crystal, symmetry, case, experiment, method, remark, result
silver perrhenate, I41/a, "neutral V_Ag, supercell size: 24 atoms", -, DFT-PBEsol, -, calculated widest gap near the Fermi level 2.119 eV; calculated gap between filled and empty levels 0.000 eV
LiGd, Pm-3m, -, -, DFT-PBE, -, mean Fermi velocity 2.672 10⁵ m/s; largest spin moment on one atom 7.225 μB
BiSb3S6, Cm, -, -, r2SCAN+D3(BJ), doubtful: the cell and its end members may not have kept one structure, energy of mixing from Sb2S3 and Bi2S3 in the C2/m structure 7.219 meV/atom
Ag2BrI(11-20) surface, R3m, d_slab = 6.7 Å, -, RPBE+D3, -, ionization potential 5.61 eV
CuSnO2, P4mm, "2D sheet, 3 monolayers", -, PBE+D3(BJ), -, mean distance to the nearest neighbour 2.028 Å; height between the outermost atoms 10.03 Å; mean spacing of the layers 4.242 Å
monoclinic zirconium dioxide, P21/c, "neutral Zr_i, supercell size: 24 atoms", undoped ZrO2 (P21/c): band gap = 5.5 eV, DFT-PBEsol, -, calculated widest gap near the Fermi level 2.411 eV; calculated gap between filled and empty levels 0.598 eV
Nd2SbO2, I4/mmm, -, -, SevenNet-l3i5 (machine-learned potential), -, volume 22.2 Å³/atom
Al2Ga2PSb3, P-4m2, -, -, PET-OMAD-S (machine-learned potential), -, volume 26.5 Å³/atom
wurtzite gallium(III) arsenide(11-20) surface, P63mc, d_slab = 10.0 Å, GaAs (phase not stated): band gap = 1.43 eV (low-temperature grown), DFT-HSE06, -, calculated band gap 1.89 eV
monoclinic AlGaO3, C2/m, -, "AlGaO3 (alloy, R-3c): band gap = 6.45 eV (film, XPS energy-loss onset)", HSE06@PBE, -, calculated band gap 4.77 eV
TaCuS3(001) surface, Pnma, d_slab = 11.7 Å, "TaCuS3 (Pnma): optical gap = 1.0 eV (roughly, at an unstated temperature, by diffuse reflectance, on a powder)", DFT-HSE06, -, calculated smallest direct gap 1.207 eV
Ni9PtFe2(0001) surface, P-3m1, d_slab = 18.6 Å, -, SevenNet-0 (machine-learned potential), -, surface energy 1.90 J/m2
SnSi5, P21/m, -, -, GFN1-xTB (tight binding), -, transverse speed of sound in a polycrystal 3.560 km/s; elastic Debye temperature 414.1 K
Zr5Al2C3, C2/m, "N substituting for C (site 2 of 2), 1 in 9", -, DFT-r2SCAN, -, density of states within about 0.4 eV of the Fermi level 0.290 states/eV per atom
VZrP(001) surface, Pnma, d_slab = 11.7 Å, -, DFT-PBEsol, -, work function 3.89 eV
Ge4SSe3, Pmc21, -, -, DFT-r2SCAN, doubtful: it includes the strain energy of another functional's geometry, formation energy -0.21 eV/atom
palladium, Fm-3m, "Co_Pd, 1 out of 27", -, DFT-PBEsol, "doubtful: the average over energy may be far from the value at the Fermi level itself, and can even change the other way", density of states within about 0.4 eV of the Fermi level 1.510 states/eV per atom; spin polarisation near the Fermi level -19.42 %
GeSi3O8, Immm, "Al_Si (site 1 of 2), 1 out of 9", -, DFT-PBEsol, -, calculated widest gap near the Fermi level 3.752 eV; calculated gap between filled and empty levels 0.000 eV
Fe2BaS3(110) surface, Cmcm, d_slab = 6.8 Å, -, DFT-PBE, -, work function 3.44 eV
Ru2TaHfO8, C2/m, -, -, DFT-HSE06, -, calculated band gap 0.00 eV
ZnHgTe2(11-20) surface, R3m, d_slab = 11.1 Å, -, MACE-MPA-0 (machine-learned potential), -, surface energy 0.11 J/m2
WTiMo2Te8, Pmm2, "neutral Ti-on-Mo antisite (site 1 of 2), 24-atom cell, from the pure elements", -, rev-vdW-DF2, -, formation energy -0.58 eV
VTaO5(100) surface, Pmn21, d_slab = 5.6 Å, -, DFT-PBEsol, doubtful: it includes the strain energy of another functional's geometry, surface energy 0.63 J/m2
YBiO3(11-20) surface, P3m1, d_slab = 5.6 Å, -, DFT-PBE, -, mean distance to the nearest neighbour 2.149 Å; distance between the film's outermost nuclei 4.164 Å; shortest distance between two atoms 2.066 Å